Cu2CdSnSe2S2 in Fmm2; PBEsol; cell volume per atom 22.3 Å³/atom
CuAu-ordered CuInS2; r2SCAN; cell volume per atom 21.2 Å³/atom; vs experimental value: CuInS2 (I-42d): volume = 21.22 Å³/atom (diffraction)
Na2AgBi in Cmcm; PBEsol; cell volume per atom 26.7 Å³/atom
AuZn5 in P-62m, -0.5% (0001) biaxial strain; BEEF-vdW; cell volume per atom 15.7 Å³/atom
half-Heusler HfIrBi; LDA; cell volume per atom 21.1 Å³/atom
BaSrBiI in R3m; LDA; cell volume per atom 40.4 Å³/atom
MgLa2SnO6 in R-3; HISS; cell volume per atom 12.7 Å³/atom
InGa3NP2As in Pmm2; PBEsol; cell volume per atom 19.4 Å³/atom